Within rev-vdW-DF2, MgZrO3 (space group P4mm) is found to have a volume of 14.2 Å³/atom.

Within SevenNet-0 (machine-learned potential), YCo5 (space group P6/mmm) (-2% uniaxial strain along [11-20]) is found to have a volume of 13.8 Å³/atom. When unstrained YCo5 (P6/mmm) is measured, the volume is 13.88 Å³/atom (diffraction).

KUF6 (space group R-3) was studied in GGA-PBEsol, where its lattice constant a equals 7.652 Å, its lattice constant c equals 7.963 Å, its density equals 4.826 g/cm³ and its mean distance to the nearest neighbour equals 2.172 Å.

trigonal Cs2La2TeSe3 (space group P3m1, #156) was studied in optPBE-vdW, where its hole mass (harmonic mean over directions) equals 0.788 m_e, its shear modulus (Hill average) equals 16.60 GPa, its Young's modulus (Hill average) equals 42.09 GPa, its elastic constant C11 equals 52.03 GPa and its elastic constant C12 equals 20.19 GPa.

VCr2InB4 (space group Pmmm) was studied in RPA@r²SCAN, where its energy of formation equals -0.39 eV/atom.

KScBi2O6 (space group R3) (R3 order with 38% unlike pairs) was studied in HSE, where its energy of formation equals -1.75 eV/atom.

Within HSE, tetragonal NaNbWO6 (space group P-42_1m, #113) (-0.5% (001) biaxial strain) is found to have a computed smallest direct gap of 3.921 eV, an energy relative to the unstrained cell of 0.660 meV/atom and a mean in-plane stress, positive in tension of -1.457 GPa.

Within PBE+U, orthorhombic Eu2Ag11Cu (space group Pmc2_1, #26) is found to have a largest spin moment on one atom of 6.740 μB.

Hf2Zr2RuRh3 (space group P1) was studied in vdW-DF3-opt2 (remark: doubtful: it includes the strain energy of another functional's geometry), where its energy of formation equals -0.80 eV/atom.

Within HSE, Hf2TaC2N (space group Imm2) is found to have a volume of 11.7 Å³/atom.

WAl3 (space group I4/mmm) was studied in r²SCAN, where its density of states within about 0.2 eV of the Fermi level equals 0.625 states/eV per atom and its mean Fermi velocity equals 4.168 10⁵ m/s.

ZnMg4SeTe4 (space group Imm2) was studied in MS1 (remark: doubtful: it includes the strain energy of another functional's geometry), where its energy of formation equals -0.92 eV/atom.

tetragonal C4H12Cl2CoN20 (space group P4nc, #104) (external pressure of 4 GPa) was studied in r²SCAN, where its volume equals 8.8 Å³/atom. In the lab, C4H12Cl2CoN20 (P4nc) at ambient pressure shows a volume of 10.23 Å³/atom (153 K, diffraction).

monoclinic Mg4Zn3CdSe8 (space group C2, #5) ([001] axis strained uniaxially by +1.5%) was studied in HSE, where its lattice constant a equals 8.317 Å, its lattice constant b equals 11.62 Å, its lattice constant c equals 8.445 Å, its density equals 4.221 g/cm³, its mean distance to the nearest neighbour equals 2.511 Å and its shortest distance from Se to its first shell of neighbours equals 2.466 Å.

orthorhombic Sb4N6Se (space group Pnnm, #58) was studied in r²SCAN, where its mean electron mass equals 0.29 m_e.

Within PET-OMat-S (machine-learned potential), trigonal Ga2Al4As3N3 (space group P3m1, #156) is found to have a shear modulus (Hill average) of 21.73 GPa, a Young's modulus (Hill average) of 60.35 GPa, an elastic constant C11 of 120.6 GPa, an elastic constant C12 of 58.34 GPa, an elastic constant C13 of 71.55 GPa and an elastic constant C33 of 198.4 GPa.